Simulation summary

rev-vdW-DF2 run on LuOCl (R3̄m, No. 166) finished: heat of formation = -3.23 eV per atom; vs expt.: formation enthalpy = -976.9 kJ/mol (powder, average of published experimental values)
r2SCAN run on potassium barium niobium oxide KBaNb₂O₆ (P4/mmm, No. 123) finished: heat of formation = -2.98 eV per atom
r2SCAN+rVV10 run on LaBrCl2 (P21/m) finished: heat of formation = -2.68 eV per atom
HSE06+D3 run on copper gallium sulfide Cu₉Ga₁₃S₂₄ (P4̄, No. 81) finished: heat of formation = -0.72 eV per atom
r2SCAN+rVV10 run on ZrBa₂O₃F₂ (Imm2, No. 44) finished: heat of formation = -3.73 eV per atom
r2SCAN run on calcium lutetium carbide CaLu₂C₆ (C2/m, No. 12), ISPIN = 1 finished: heat of formation = -0.25 eV per atom
r2SCAN run on Sr₆N₂Te₃ (I4/mmm, No. 139) finished: heat of formation = -1.43 eV per atom
PBEsol run on Li4Zn3Ge (P-4m2) finished: heat of formation = -0.29 eV per atom
r2SCAN run on intermetallic VMnCo₃Sn (C2/m, No. 12) finished: heat of formation = -0.14 eV per atom
r2SCAN+rVV10 run on potassium lithium arsenide KLi₂As (Pmmn, No. 59) finished: heat of formation = -0.71 eV per atom
r2SCAN+rVV10 run on K₃BAs₂ (C2/c, No. 15) finished: heat of formation = -0.47 eV per atom
r2SCAN+D4 run on LiGa(CN)4 (P-43m) finished: heat of formation = 0.08 eV per atom